{"formula": "LiBiO3", "sg": "R-3c", "case": "-3% biaxial strain in the (0001) plane, other dimensions held", "xc": "HSE06@PBE", "theoretical Eg^dir [eV]": 2.173, "expt.": "unstrained LiBiO3 (Pccn): optical gap 1.63 eV (diffuse reflectance)"}
{"formula": "bcc Fe", "sg": "Im-3m", "xc": "GGA-PBE", "electronic density of states near the Fermi level (within about 0.2 eV) [states/eV per atom]": 0.960, "avg. Fermi velocity vF [10⁵ m/s]": 3.959, "spin polarization near the Fermi level [%]": 47.50, "largest local spin magnetic moment μ_spin [μ_B]": 2.232, "expt.": "ordered moment 2.18 μB (for Fe, spin moment, 3d plus 4s, neutron diffraction)"}
{"formula": "Bi2Te3", "case": "sheet", "xc": "GGA-PBEsol", "harmonic average of the effective mass of holes over crystal directions [m₀]": 0.550}
{"formula": "Ta2MoN3", "sg": "P-6m2", "xc": "SevenNet-l3i5 (machine-learned potential)", "average volume per atom [Å³ per atom]": 10.7}
{"formula": "NiAs-type MoN", "sg": "P63/mmc", "case": "(0001)-plane biaxial strain: +1.5%", "xc": "GGA-PBEsol", "unit-cell edge length a [Å]": 2.868, "lattice parameter c [Å]": 5.595, "volumetric mass density [g cm⁻³]": 9.162, "mean nearest-neighbor separation [Å]": 2.168, "minimum distance from N to its nearest neighbors [Å]": 2.168, "distance from N to its farthest first-shell neighbor [Å]": 2.168, "expt.": "unstrained MoN (hexagonal): density 9.18 g/cm³ (theoretical (full) density)"}
{"formula": "InGaO3", "sg": "R-3", "case": "[1-100], [11-20] shear strain component = +2.25%", "xc": "r2SCAN meta-GGA", "remark": "doubtful", "harmonic average of the effective mass of holes over crystal directions [m₀]": 1.594}
{"formula": "Ba2TiSnO6", "sg": "P4/mmm", "case": "under uniaxial strain of +1.5% in the [100] direction", "xc": "SevenNet-0 (machine-learned potential)", "average volume per atom [Å³ per atom]": 14.0}
{"formula": "Fe2Ni", "sg": "I4/mmm", "xc": "PET-OMat-S (machine-learned potential)", "average volume per atom [Å³ per atom]": 11.4}
{"formula": "zinc-blende SnC", "xc": "r2SCAN meta-GGA", "volumetric mass density [g cm⁻³]": 6.736, "mean nearest-neighbor separation [Å]": 2.187, "unit-cell edge length a [Å]": 5.052, "⟨d⟩ from the Sn site to its 4 NNs [Å]": 2.187}
{"formula": "W2Mo2S5Se3", "sg": "Pm", "case": "under uniaxial strain of -1.2% in the [100] direction", "xc": "GFN1-xTB (tight binding)", "average volume per atom [Å³ per atom]": 17.9}
{"formula": "cubic Rb2S", "xc": "GW (G0W0 from PBE)", "theoretical E_gap [eV]": 3.49}
{"formula": "Rb2Pd3Se4", "sg": "Fddd", "case": "under uniaxial strain of +0.5% in the [010] direction", "xc": "r2SCAN meta-GGA", "distance from Pd to its farthest first-shell neighbor [Å]": 2.478}
{"formula": "Cd2TeS", "sg": "P-4m2", "xc": "GGA-PBE", "me* [m₀]": 0.06}
{"formula": "ε-Cu3Sn", "sg": "Pmmn", "case": "-2.4% biaxial strain in the (001) plane", "xc": "DFT-LDA", "average volume per atom [Å³ per atom]": 13.3, "expt.": "unstrained Cu3Sn (Pmmn): volume 14.05 Å³/atom (diffraction)"}
{"formula": "Ba3BPO7", "sg": "P63mc", "case": "-1.5% uniaxial strain along [0001]", "xc": "GGA-PBE", "average volume per atom [Å³ per atom]": 16.4}
{"formula": "YAl5N6", "sg": "P2/m", "xc": "GGA-PBE", "theoretical Eg^dir [eV]": 1.938}
{"formula": "CSi2N4", "sg": "P21/m", "case": "+2% uniaxial deformation along [010], cell otherwise fixed", "xc": "HSE06@PBE", "theoretical E_gap [eV]": 3.25}
{"formula": "rock-salt ScN", "sg": "Fm-3m", "xc": "GGA-PBEsol", "remark": "without LO-TO splitting", "highest phonon wavenumber at q = 0 (without LO–TO splitting) [cm⁻¹]": 308, "expt.": "ScN (Fm-3m): highest zone-centre phonon 340.7 cm⁻¹ (film, spectroscopic ellipsometry)"}
{"formula": "CaTi2O4", "sg": "Cmcm", "case": "-1.6% uniaxial strain along [010]", "xc": "GGA-PBE", "electronic density of states near the Fermi level (within about 0.4 eV) [states/eV per atom]": 0.412, "strain energy per atom [meV per atom]": 1.876, "uniaxial stress σ (positive in tension) [GPa]": -3.352}
{"formula": "SnGeSiO6", "sg": "P2", "xc": "AM05", "theoretical Eg^dir [eV]": 2.765}
{"formula": "Cd4SSe2Te", "sg": "Cm", "case": "under uniaxial strain of -1% in the [010] direction", "xc": "PET-MAD-S 1.6 (machine-learned potential)", "strain energy per atom [meV per atom]": 0.398, "uniaxial stress σ (positive in tension) [GPa]": -0.430}
{"formula": "ordered AlSe0.75S0.25", "sg": "P3m1", "case": "+3% (0001) biaxial strain, out-of-plane dimension fixed", "xc": "revPBE+D3(BJ)", "theoretical Eg^dir [eV]": 1.705}
{"formula": "K2VSbO6", "sg": "Fm-3m", "case": "under 9 GPa pressure", "xc": "HSE06 hybrid DFT", "theoretical Eg^dir [eV]": 2.528}
{"formula": "ordered Sc0.5In0.5N", "sg": "Fd-3m", "xc": "SevenNet-l3i5+D3(BJ) (machine-learned potential)", "ΔEf [eV atom⁻¹]": -0.97}